First-principles data

| Formula | Space group | System | Functional | Result | lab value |
|---|---|---|---|---|---|
| orthorhombic ordered Ga0.5Al0.5N | Pmm2 | - | DFT-HSE06 | formation energy -1.01 eV/atom | - |
| KInO2 | R-3m | - | r2SCAN, of the electrons alone | refractive index 1.898; birefringence 0.169 | - |
| orthorhombic LiTaCoH5 | Imm2 | - | DFT-r2SCAN | density 7.21 g/cm³; energy above competing phases 155 meV/atom; cohesive energy 3.31 eV/atom; states at Fermi level 0.18 per eV per atom | - |
| orthorhombic IrSnAs | Pmn21 | - | DFT-HSE06 | calculated least direct gap 0.63 eV | - |
| Ca4P2Se | I-42d | - | DFT-r2SCAN | calculated least direct gap 2.14 eV | - |
| tetragonal AlAsO4 | I41md | compare: structure | RPBE | volume in RPBE 9.59 Å³ per atom; formation energy in RPBE -1.687 eV per atom | AlAsO4 (P3121): volume 13.68 Å³/atom (diffraction), formation enthalpy -1431.1 kJ/mol, or -2.4721 eV/atom (298.15 K) |
| dmitryivanovite (CaAl2O4) | - | - | DFT-r2SCAN | formation energy -3.32 eV/atom | formation enthalpy -2326.3 kJ/mol (298.15 K) |
| tetragonal Li6PbSi | P4/mmm | - | DFT-r2SCAN | highest vibration at Γ, without the longitudinal shift 415 cm⁻¹; lowest optical vibration 99 cm⁻¹; root-mean-square frequency of the vibrations 279 cm⁻¹ | - |